## Mg11YCu (#12), magnesium-site lithium (LiMg) (next to 1 Cu, 9 Mg and 2 Y), 9.09% Li doping
r2SCAN results
density of electronic states g(E) within roughly 0.4 eV on either side of the Fermi level: 0.472 states/eV per atom

## (0 1 0)-oriented PtPd5 surface (#12), 16.5 Å thick film
r2SCAN+SOC results
remark: doubtful: it includes the strain energy of another functional's geometry
surface energy σ: 1.80 J/m²

## (1 1 0)-oriented TaRhAl2 surface (#123), 12.4 Å thick film
HSEsol results
vacuum work function: 4.48 eV

## Ta5Nb (#166)
HSE06 results
density of electronic states g(E) within roughly 0.4 eV on either side of the Fermi level: 0.797 states/eV per atom
Voigt–Reuss–Hill shear modulus: 62.53 GPa
VRH Young's modulus: 170.3 GPa
highest Gamma-point phonon wavenumber of the calculated cell: 300.9 cm^-1
alloy formation energy referenced to the Fd-3m phases of niobium and tantalum: -20.78 meV atom⁻¹
ν_VRH: 0.362

## SrRu2GeAs (I4mm), (100) surface, 8.5 Å film
HSE06 results
remark: doubtful: it includes the strain energy of another functional's geometry
surface energy σ: 1.63 J/m²

## Ag3BiTe4 (#31)
HSE06 results
remark: doubtful: it includes the strain energy of another functional's geometry
enthalpy of formation: -0.07 eV per atom

## (1 0 0)-oriented lanthanum vanadate surface (#125), 11.5 Å thick film
HISS results
IP: 8.66 eV

## RbLiSnBrCl5 (#1)
SevenNet-l3i5+D3(BJ) (machine-learned potential) results
Voigt–Reuss–Hill shear modulus: 5.71 GPa
VRH Young's modulus: 15.12 GPa
highest Gamma-point phonon wavenumber of the calculated cell: 310.3 cm^-1
ΔH_mix relative to RbLiSnCl6 (P312) and RbLiSnBr6 (P312): -1.521 meV atom⁻¹
ν_VRH: 0.325
isotropic aggregate V_P: 2.752 km s⁻¹

## Ru2Pt2CuAgAl12 (#107)
PBEsol+DMFT results
largest paramagnetic-state d-shell local moment at long times: 0.038 μ_B
largest instantaneous d-electron local moment: 1.358 μ_B
effective mass enhancement: 1.024

## Cd2Hg2ZnSe5 (I-4m2), (100) surface, 6.4 Å film
HSE06 results
average nearest-neighbour interatomic distance: 2.564 Å
vertical distance between the film's topmost and bottommost nuclei: 4.709 Å
minimum interatomic distance: 2.435 Å

## IrIn (C2/m), (100) surface, 12.0 Å film
HSE06 results
remark: doubtful: the cells may differ in a second way, such as a distortion that only some of them made, so their differences needn't come from the stated change
density of electronic states g(E) within roughly 0.2 eV on either side of the Fermi level: 0.400 states/eV per atom

## (1 0 0)-oriented CsNaTe surface (#129), 7.9 Å thick film
HSE06 results
electron affinity: 1.96 eV

## B-niobium pentoxide, niobium-site erbium (ErNb), substituted fraction x = 1/8
DD-RSH-CAM results
remark: doubtful: the run may have ended in a false, metastable or unconverged electronic or spin state
calculated maximum gap around the Fermi energy: 2.659 eV
calculated gap between the highest occupied and lowest unoccupied levels: 2.659 eV
highest spin moment of any atom: 3.823 μ_B
experiment: undoped Nb2O5 (phase not stated): band gap = 3.4 eV (approximate)

## Pb4SnSe2Te3 (Imm2), neutral Te vacancy (site 3 of 3), 30-atom cell
r2SCAN results
calculated maximum gap around the Fermi energy: 0.386 eV
calculated gap between the highest occupied and lowest unoccupied levels: 0.386 eV

## Mn4FeCo3Al4 (#107)
r2SCAN results
remark: doubtful: it relaxed to a cell whose proportions differ from the given one's by over 8%
volume per atom: 12.5 Å^3/atom

## Ga4N3P (#160), neutral gallium monovacancy (VGa) (site 2 of 4), relative to the pure elements, supercell of 32 atoms
LDA results
remark: doubtful: it includes the strain energy of another functional's geometry
energy of formation: 4.81 eV

## (1 1 0)-oriented LiTiFePt surface (#216), 6.2 Å thick film
PBEsol results
density of electronic states g(E) within roughly 0.2 eV on either side of the Fermi level: 0.974 states/eV per atom
spin polarization near the Fermi level: -53.18 %
highest spin moment of any atom: 2.321 μ_B

## Bi4O7 (#2)
HSE06 results
calculated band-gap energy: 2.12 eV
experiment: band gap = 1.89 eV (optical gap quoted from earlier work)

## Na2Li2IrO4 (#12), neutral oxygen monovacancy (VO) (4-fold site), cell size N_atoms = 27
HISS results
calculated gap between the highest occupied and lowest unoccupied levels: 1.325 eV
total magnetic moment per cell: 3 μ_B
highest spin moment of any atom: 0.610 μ_B

## (0 1 0)-oriented Sr2MgPt2Sn3 surface (#8), 6.6 Å thick film
r2SCAN results
surface energy σ: 0.95 J/m²

## Pd5NiGeSi2 (#38)
PBEsol results
density of electronic states g(E) within roughly 0.2 eV on either side of the Fermi level: 0.214 states/eV per atom
Voigt–Reuss–Hill shear modulus: 49.90 GPa
VRH Young's modulus: 137.7 GPa
ν_VRH: 0.380
isotropic aggregate V_P: 5.155 km s⁻¹
shear sound speed (polycrystalline): 2.270 km s⁻¹

## Hf2ZnN (R-3m), (11-20) surface, 8.0 Å film
HSE06 results
vacuum work function: 3.22 eV

## BaNi2Si (#166)
N12 results
remark: doubtful: it includes the strain energy of another functional's geometry
enthalpy of formation: -0.45 eV per atom

## ZrAu2Ga (Fm-3m), (110) surface, 9.3 Å film
HISS results
remark: doubtful: it includes the strain energy of another functional's geometry
surface energy σ: 1.27 J/m²

## (1 0 0)-oriented LaAu2Ag2 surface (#139), 10.0 Å thick film
r2SCAN results
density of electronic states g(E) within roughly 0.2 eV on either side of the Fermi level: 0.459 states/eV per atom

## Al4Zr2C5 (#12), aluminum-site indium (InAl) (site 1 of 2), substituted fraction x = 1/12
r2SCAN results
density of electronic states g(E) within roughly 0.4 eV on either side of the Fermi level: 0.152 states/eV per atom

## FeCoPt4Ni3 (#8)
PET-OMat-S (machine-learned potential) results
enthalpy of formation: -0.14 eV per atom

## Cu5SnAs (P4/mmm), Pb substituting for As, 1 in 4
r2SCAN+SOC results
density of electronic states g(E) within roughly 0.4 eV on either side of the Fermi level: 0.291 states/eV per atom

## GdOCl (P4/nmm), (100) surface, 7.8 Å film
HSE03 results
electron affinity: 1.38 eV

## VCo2Ga (#225), cobalt-site zinc (Zn_Co), substituted fraction x = 1/16
r2SCAN results
density of electronic states g(E) within roughly 0.4 eV on either side of the Fermi level: 0.392 states/eV per atom
spin polarization near the Fermi level: 48.29 %
total magnetic moment per cell: 15.07 μ_B
highest spin moment of any atom: 1.212 μ_B

## (1 0 0)-oriented Nb2Fe surface (#139), 4.7 Å thick film
MEAM (force field) results
surface energy σ: 2.43 J/m²

## Rb2AsOF5 (I4mm)
PBEsol results
wavenumber of the lowest-lying optical phonon at the Brillouin zone centre (negative if imaginary): 43.47 cm^-1